Q: What does DFT-PBEsol give for CuZnAs (F-43m) (-1% biaxial strain in the (001) plane)?
A: The DOS near E_F (about ±0.2 eV) is 0.118 states/eV per atom, the strain energy per atom is 0.583 meV/atom and the avg. in-plane stress (+ = tension) is -0.506 GPa.

Task: estimate the DFT-r2SCAN result for monoclinic Sn2NbMn (#4).
Answer: DOS near E_F (about ±0.2 eV) 0.589 states/eV per atom, degree of spin polarisation around E_F -15.84 % and max. atomic spin moment m_s 3.615 Bohr magnetons

Q: What does DFT-PBE give for cubic CdAu (#221) (at the lattice parameters of AuZn)?
A: The DOS near E_F (about ±0.2 eV) is 0.227 states/eV per atom and the average Fermi velocity is 15.40 10⁵ m/s.

Q: What does DFT-PBEsol give for hexagonal MoC (molybdenum monocarbide) (#194) (at 10 gigapascals)?
A: The DOS near E_F (about ±0.2 eV) is 0.367 states/eV per atom and the average Fermi velocity is 3.695 10⁵ m/s.

Q: What does DFT-PBEsol give for NaNiS2 (C2/c) (on the lattice of NaNiSe2)?
A: The DOS near E_F (about ±0.2 eV) is 0.697 states/eV per atom.

Q: What does DFT (LDA) give for NiAs-type manganese monoantimonide (remark: not the ground state)?
A: The DOS near E_F (about ±0.2 eV) is 1.184 states/eV per atom, the average Fermi velocity is 2.874 10⁵ m/s and the max. atomic spin moment m_s is 2.844 Bohr magnetons.
In experiments on it, the ordered moment is 3.3 μB (NiAs type, powder, for Mn, 293 K, magnetic form factor extrapolated to zero scattering vector, neutron diffraction).

Task: estimate the DFT-PBEsol result for Pt2PdNiSi4 (Pm) (+1% biaxial strain in the (001) plane).
Answer: DOS near E_F (about ±0.2 eV) 0.251 states/eV per atom, strain energy per atom 2.324 meV/atom and avg. in-plane stress (+ = tension) 2.721 GPa

Task: estimate the optB88-vdW result for orthorhombic Ti3WSi4 (#25) (-4.5% axial strain along [001] at fixed cross-section).
Answer: DOS near E_F (about ±0.2 eV) 0.474 states/eV per atom

Task: estimate the DFT-PBE result for MgZnSe2 (P4/mmm) (+4.5% shear strain between [110] and [001]) (remark: doubtful).
Answer: DOS near E_F (about ±0.2 eV) 0.139 states/eV per atom

Q: What does DFT-PBEsol give for tetragonal ZnSbAsO (#129) (at 6 gigapascals)?
A: The DOS near E_F (about ±0.2 eV) is 0.106 states/eV per atom.

Q: What does DFT-PBE give for monoclinic PbGe9 (#8)?
A: The DOS near E_F (about ±0.2 eV) is 0.077 states/eV per atom.

Q: What does DFT (LDA) give for monoclinic GaAgSeTe (#8) (uniaxial strain ∥ [001]: -0.8%)?
A: The DOS near E_F (about ±0.2 eV) is 0.407 states/eV per atom, the average Fermi velocity is 6.887 10⁵ m/s, the strain energy per atom is 0.225 meV/atom and the longitudinal stress in uniaxial tension (+) or compression (−) is -0.346 GPa.

Q: What does AM05 give for orthorhombic WCrN2 (#44)?
A: The DOS near E_F (about ±0.2 eV) is 0.620 states/eV per atom, the average Fermi velocity is 3.077 10⁵ m/s, the degree of spin polarisation around E_F is 14.86 % and the max. atomic spin moment m_s is 0.954 Bohr magnetons.

Q: What does DFT-PBE give for tetragonal Ni3Co3Fe2 (#115)?
A: The DOS near E_F (about ±0.2 eV) is 0.773 states/eV per atom, the degree of spin polarisation around E_F is -60.54 % and the max. atomic spin moment m_s is 2.811 Bohr magnetons.

Task: estimate the DFT-PBE result for Pt5InAs (P4/mmm).
Answer: DOS near E_F (about ±0.2 eV) 0.171 states/eV per atom

Q: What does DFT-PBE give for tetragonal Co2SrAs2 (#139)?
A: The DOS near E_F (about ±0.2 eV) is 0.649 states/eV per atom, the degree of spin polarisation around E_F is 25.16 %, the max. atomic spin moment m_s is 0.517 Bohr magnetons, the direction-averaged Drude plasma frequency is 3.847 eV, the intraband plasma frequency ω_p (E ∥ ab) is 4.194 eV and the c-axis unscreened plasma energy is 3.036 eV.

Q: What does rSCAN give for hexagonal Au2Th (#191) (at 3 gigapascals)?
A: The DOS near E_F (about ±0.2 eV) is 0.577 states/eV per atom.

Q: What does PW91 give for orthorhombic RhRu5NbTa (#25)?
A: The DOS near E_F (about ±0.2 eV) is 1.097 states/eV per atom.

Task: estimate the PBE+D3(BJ) result for hexagonal NbScN2I2 (#187) (-1.5% axial strain along [0001] at fixed cross-section).
Answer: DOS near E_F (about ±0.2 eV) 0.581 states/eV per atom, strain energy per atom 1.019 meV/atom and longitudinal stress in uniaxial tension (+) or compression (−) -1.072 GPa

Q: What does DFT-r2SCAN give for orthorhombic SnIn2CuAu4 (#25) (remark: doubtful: the k-mesh, or the interpolation on it, may be too coarse)?
A: The DOS near E_F (about ±0.2 eV) is 0.328 states/eV per atom.

Q: What does LAK give for tetragonal Al3GaEu (#119) (under biaxial strain of +2% in the (001) plane, other dimensions fixed) (remark: doubtful)?
A: The DOS near E_F (about ±0.2 eV) is 0.285 states/eV per atom and the degree of spin polarisation around E_F is 29.82 %.

Q: What does DFT (LDA) give for a sheet of SrHfSe6?
A: The DOS near E_F (about ±0.2 eV) is 0.343 states/eV per atom.

Task: estimate the DFT (LDA) result for MoRe3 (Pmm2).
Answer: DOS near E_F (about ±0.2 eV) 1.045 states/eV per atom and average Fermi velocity 4.106 10⁵ m/s

Q: What does DFT-PBE give for rock salt yttrium monoantimonide (#225) (at 6 gigapascals)?
A: The DOS near E_F (about ±0.2 eV) is 0.144 states/eV per atom.

Q: What does DFT-PBEsol give for hexagonal HfN (hafnium(III) nitride) (#194)?
A: The DOS near E_F (about ±0.2 eV) is 0.368 states/eV per atom, the average Fermi velocity is 4.992 10⁵ m/s, the Hill-averaged shear modulus G_H is 143.1 GPa, the VRH Young's modulus is 364.1 GPa, the ΔE relative to the B1 phase is 375.5 meV/atom and the Poisson's ratio (Voigt–Reuss–Hill average) is 0.272.
As measured, HfN (Fm-3m) has a shear modulus of 141 GPa (isotropic average) and a Poisson's ratio of 0.28 (sound velocity). As measured, HfN (NaCl type, Fm-3m) has a Young's modulus of 464 GPa.

Task: estimate the DFT-PBE result for tetragonal Al2CoNi2Pt (#99).
Answer: DOS near E_F (about ±0.2 eV) 0.839 states/eV per atom, degree of spin polarisation around E_F -41.88 %, max. atomic spin moment m_s 1.233 Bohr magnetons, direction-averaged Drude plasma frequency 4.286 eV, intraband plasma frequency ω_p (E ∥ ab) 4.535 eV and c-axis unscreened plasma energy 3.739 eV

Q: What does SCAN give for Li3In (Fm-3m)?
A: The DOS near E_F (about ±0.2 eV) is 0.380 states/eV per atom and the average Fermi velocity is 8.903 10⁵ m/s.

Task: estimate the DFT-PBEsol result for rhombohedral Cd2AsI (#166) (under biaxial strain of +2% in the (10-10) plane, other dimensions fixed).
Answer: DOS near E_F (about ±0.2 eV) 0.236 states/eV per atom, average Fermi velocity 6.191 10⁵ m/s, strain energy per atom 5.818 meV/atom and avg. in-plane stress (+ = tension) 1.930 GPa

Q: What does DFT-PBEsol give for rhombohedral Sn2Mo3Hf3 (#155) (under biaxial strain of +2.4% in the (11-20) plane, other dimensions fixed)?
A: The DOS near E_F (about ±0.2 eV) is 1.027 states/eV per atom, the strain energy per atom is 21.96 meV/atom and the avg. in-plane stress (+ = tension) is 7.620 GPa.

Task: estimate the DFT-PBEsol result for ZrTi3Si4 (Pm).
Answer: DOS near E_F (about ±0.2 eV) 0.302 states/eV per atom

Task: estimate the LDA (VWN) result for monoclinic SnCuAg2 (#11) (+1% axial strain along [001] at fixed cross-section).
Answer: DOS near E_F (about ±0.2 eV) 0.251 states/eV per atom

Q: What does revPBE give for monoclinic Ir4GeSi3 (#6)?
A: The DOS near E_F (about ±0.2 eV) is 0.476 states/eV per atom.